Computed values

Calculations on O4 Pt1 W1 (Cmm2) with r²SCAN+rVV10 yield a computed least direct gap of 1.13 eV. Calculations on rhombohedral copper scandium oxide with hybrid DFT (HSE06) yield a computed least direct gap of 3.65 eV. Measurements on it find an optical gap of 3.88 eV (3-layer polytype, powder, UV-vis absorption spectra). With hybrid DFT (HSE06), we obtain for Ga1 O6 Te1 Y1 (P312) a computed least direct gap of 5.47 eV. Calculations on rhombohedral praseodymium orthoaluminate with hybrid DFT (HSE06) (remark: 4f levels left out) yield a computed least direct gap of 5.55 eV. With hybrid DFT (HSE06), we obtain for Cd1 K4 P2 (R-3m) a computed least direct gap of 1.62 eV. With hybrid DFT (HSE06), we obtain for As2 Mg1 P2 (P2₁/c) a computed least direct gap of 1.26 eV. Calculations on Cl1 Cs2 N3 (I4/mmm) with hybrid DFT (HSE06) yield a computed least direct gap of 5.37 eV. With hybrid DFT (HSE06), we obtain for Bi2 S2 Te1 (R3m) a computed least direct gap of 1.21 eV. Calculations on H1 La2 N3 Sr2 (R-3m) with hybrid DFT (HSE06) yield a computed least direct gap of 1.61 eV, a density of 5.41 g/cm³ and an energy above competing phases of 6 meV/atom. Calculations on manganic chloride (P3₁) with hybrid DFT (HSE06) yield a computed least direct gap of 1.70 eV. With hybrid DFT (HSE06), we obtain for γ-tin difluoride a computed least direct gap of 4.86 eV. With hybrid DFT (HSE06), we obtain for Bi3 Cs1 S5 (Pnma) a computed least direct gap of 2.13 eV.